Formula  Symmetry  Method  Volume per atom [A^3/atom]  expt.
Li₂MgIn  F4̄3m, No. 216  r²SCAN  19.6  -
cubic K2PtBr6  Fm-3m  rev-vdW-DF2  30.1  volume = 30.80 Å³/atom (diffraction)
CsSiPTe  I4̄, No. 82  r²SCAN+rVV10  37.8  -
SbAsO4  I41  r²SCAN  12.9  SbAsO4 (P21/m): volume = 14.65 Å³/atom (diffraction)
Lu(SeO3)F  P21/c  r²SCAN+rVV10  12.7  -
Sr₄As₂BrCl  P2/m, No. 10  r²SCAN+rVV10  31.6  -
SrAl₂S₄ (strontium thioaluminate)  I422, No. 97  r²SCAN  23.7  -
Ga₃Nb₃Si₂O₁₃  P6̄2m, No. 189  r²SCAN  13.1  -